Computed values

DFT-r2SCAN predicts that As incorporated on the Sb sublattice (As_Sb) in ZrTiAl2Sb2 (#22) (8.33% As-doped) has an a of 5.403 Å, a b-axis lattice constant of 9.223 Å, a c-axis length of 9.412 Å, a mean dopant-site bond length (CN = 14) of 3.119 Å and a volume change per atom of -1.131 %. LDA (VWN) gives 1T-CrTe2 (P-3m1) a magnetization M of 0.80 Bohr magnetons per atom. Measurements on it find a saturation moment per atom of 0.7 μB (magnetisation). DFT-PBEsol gives an InAlNSb(11-20) slab (#156) (7.7 Å thick film) a mean nearest-neighbor separation of 2.104 Å, a film thickness (nucleus to nucleus) of 7.383 Å and a shortest nearest-neighbor distance of 1.798 Å. DFT-PBEsol predicts that Ti3Nb3Bi2 (#155) has a mean atomic volume of 18.3 Å^3/atom. MS2 gives a sheet of NiClI (R3m) (3 layers) a magnetization M of 0.66 Bohr magnetons per atom. DFT-PBEsol predicts that Bi4Si3O12 (I-43d) has an a of 10.28 Å. As measured, Bi4Si3O12 (I-43d) has a = 10.294 Å (eulytite). DFT-PBE gives the (11-20) surface of In4As3Sb (P3m1) (4.4 Å film) a conduction band minimum below the vacuum level of 3.52 eV. r2SCAN+D3(BJ) gives a neutral O interstitial defect (O_i) in HfZrH4 (#74) (cell size N_atoms = 24) a mean density of states in a window of roughly ±0.4 eV centred on E_F of 0.225 states/eV per atom. DFT-PBEsol predicts that a GaBAl2As2Sb2(010) slab (#8) (10.0 Å thick film) has a conduction band minimum below the vacuum level of 4.43 eV. DFT-PBEsol predicts that substitutional Ta (Ta_Hf) in α-Hf (on 1 of 36 sublattice sites) has a mean density of states in a window of roughly ±0.4 eV centred on E_F of 0.928 states/eV per atom. DFT-PBE predicts that Ge6S3Se2Te (#156) (remark: doubtful: it includes the strain energy of another functional's geometry) has a formation energy per atom of -0.19 eV per atom. PBE+D3 gives a sheet of BiSbSeTe2 (#10) (2 ML) a conduction band minimum below the vacuum level of 4.45 eV. DFT-PBE predicts that Pb incorporated on the In sublattice (Pb_In) in a sheet of InGaSSe (on 1 of 9 sublattice sites) (remark: doubtful: the moment doesn't fit the electron count, so bands are partly filled on this k-mesh) has a net spin magnetic moment per cell of 0.500 μ_B and a maximum local spin moment of 0.175 μ_B. r2SCAN+rVV10 gives a Ca4P2O(100) slab (#139) (4.5 Å thick film) an ionization energy of 3.18 eV. DFT (LDA) predicts that a PbSn4Se5(100) slab (#139) (8.6 Å thick film) has a calculated smallest direct gap of 0.822 eV. PBE0 predicts that a neutral F interstitial defect (F_i) in InAlO3 (#194) (cell size N_atoms = 30) has a calculated width of the largest electronic gap close to E_F of 3.148 eV, a calculated ε(lowest unoccupied) − ε(highest occupied) of 1.196 eV, a net spin magnetic moment per cell of 1 μ_B and a maximum local spin moment of 0.539 μ_B. DFT-PBEsol gives a sheet of Si2GeP3 (remark: doubtful: the result may have an error that comes from the set-up or the analysis) a conduction band minimum below the vacuum level of 4.06 eV. DFT-r2SCAN gives Ni3In2Bi2 (#12) a mean atomic volume of 19.2 Å^3/atom. PET-OMat-S (machine-learned potential) gives Zn3CdSe2S2 (#6) a Hill-averaged shear modulus G_H of 24.82 GPa, a VRH Young's modulus of 65.07 GPa, a maximum zone-centre phonon frequency ω_max of the modelled cell of 302.3 cm⁻¹ and a Zn2SeS–Cd2SeS mixing energy (Pmn21 endmembers as reference) of 8.590 meV/atom. SCAN gives SnGe5C6 (#8) an average electron effective mass of 0.32 m_0. PET-OMat-S+D3(BJ) (machine-learned potential) gives a neutral Sn antisite on the Si site (Sn_Si) (site 3 of 3) in SnSiC2 (#156) (36-atom supercell, referenced to the pure elements) a formation energy of 1.27 eV. DFT (LDA) predicts that a neutral Pb vacancy (6-fold site) in Pb3ZrTi2O9 (Pm) (30-atom cell, from the pure elements) (remark: doubtful: it includes the strain energy of another functional's geometry) has a formation energy of 4.17 eV. PBE+D3(BJ) gives a sheet of HfSSe (#10) (4 ML) a conduction band minimum below the vacuum level of 5.27 eV. PBEsol+D3(BJ) gives a neutral Zn vacancy (V_Zn) in Mg2ZnO3 (#164) (24-atom supercell, referenced to the pure elements) (remark: doubtful: it includes the strain energy of another functional's geometry) a formation energy of 6.30 eV. WC predicts that a neutral Li vacancy (V_Li) in ferroelectric LiTaO3 (#161) (cell size N_atoms = 40) has a net spin magnetic moment per cell of 1 μ_B and a maximum local spin moment of 0.118 μ_B. DFT-PBE predicts that FeSe (#186) (remark: not the ground state) has a mean atomic volume of 22.0 Å^3/atom. In experiments on FeSe (P4/nmm), the volume is 19.65 Å³/atom (293 K, diffraction). HSE06@PBE gives a sheet of PbCdTe2 (R3m) (3 layers) (remark: doubtful: the k-mesh, or the interpolation on it, may be too coarse) an ionization energy of 5.60 eV. PET-OMAD-S (machine-learned potential) gives In2PSb (R-3m) a Hill-averaged shear modulus G_H of 22.95 GPa, a VRH Young's modulus of 61.16 GPa, a C11 of 98.20 GPa, a C12 of 42.45 GPa, a C13 of 46.55 GPa and a C33 of 81.66 GPa. DFT-r2SCAN gives CuNiSe2 (#156) a mean density of states in a window of roughly ±0.4 eV centred on E_F of 0.534 states/eV per atom. GFN1-xTB (tight binding) gives HfGeSi4N8 (#6) (remark: doubtful: the cell and its end members may not have kept one structure) a GeSi2N4–HfSi2N4 mixing energy (P21/m endmembers as reference) of -90.04 meV/atom. rev-vdW-DF2 predicts that S incorporated on the Br sublattice (S_Br) in MnNbBr6 (#162) (16.7% S-doped) has an a of 6.494 Å, a c-axis length of 6.223 Å, a mean dopant-site bond length (CN = 2) of 2.337 Å and a volume change per atom of -1.197 %. r2SCAN+D3(BJ) predicts that the (001) surface of rock-salt GeC (Fm-3m) (15.2 Å film) (remark: doubtful: it includes the strain energy of another functional's geometry) has a surface energy of 1.16 J/m².